[Stillinger-Weber (force field)] Cd2Zn4S3Se3 (P3m1) (remark: without LO-TO splitting): maximum zone-center phonon frequency (no LO-TO splitting) = 432 cm-1
[MACE-MPA-0 (machine-learned potential)] USnS (P4/nmm, #129) (remark: without LO-TO splitting): maximum zone-center phonon frequency (no LO-TO splitting) = 223 cm-1
[PET-OMat-S (machine-learned potential)] HgZnSeTe (P-4m2) (remark: without LO-TO splitting): maximum zone-center phonon frequency (no LO-TO splitting) = 187 cm-1
[SevenNet-l3i5 (machine-learned potential)] IrCuN4 (Cmmm) (remark: without LO-TO splitting): maximum zone-center phonon frequency (no LO-TO splitting) = 695 cm-1
[PET-OMat-S+D3(BJ) (machine-learned potential)] C9H5F3MoO3 (P1) (remark: without LO-TO splitting): maximum zone-center phonon frequency (no LO-TO splitting) = 3200 cm-1; vs lab value: highest zone-centre phonon 3126 cm⁻¹ (ATR infrared spectroscopy)
[DFT (LDA)] PbCdSe2 (Pmmn, #59) (remark: without LO-TO splitting): maximum zone-center phonon frequency (no LO-TO splitting) = 210 cm-1
[r2SCAN+D3(BJ)] C13H9NSe (P212121, #19), under 4 GPa (remark: without LO-TO splitting): maximum zone-center phonon frequency (no LO-TO splitting) = 3261 cm-1
[PET-OMat-S (machine-learned potential)] Fe6CoPd2Ni3 (P4mm, #99) (remark: without LO-TO splitting): maximum zone-center phonon frequency (no LO-TO splitting) = 268 cm-1
[Stillinger-Weber (force field)] Hg8SeTe7 (R3m) (remark: without LO-TO splitting): maximum zone-center phonon frequency (no LO-TO splitting) = 200 cm-1
[PET-OMAD-S (machine-learned potential)] ZrGaSn2 (I4/mmm, #139) (remark: without LO-TO splitting): maximum zone-center phonon frequency (no LO-TO splitting) = 176 cm-1
[SevenNet-0 (machine-learned potential)] Sc4Co3 (R-3m, #166) (remark: without LO-TO splitting): maximum zone-center phonon frequency (no LO-TO splitting) = 225 cm-1
[MACE-MPA-0 (machine-learned potential)] Cu5Zn4In (P4/mmm, #123) (remark: without LO-TO splitting): maximum zone-center phonon frequency (no LO-TO splitting) = 183 cm-1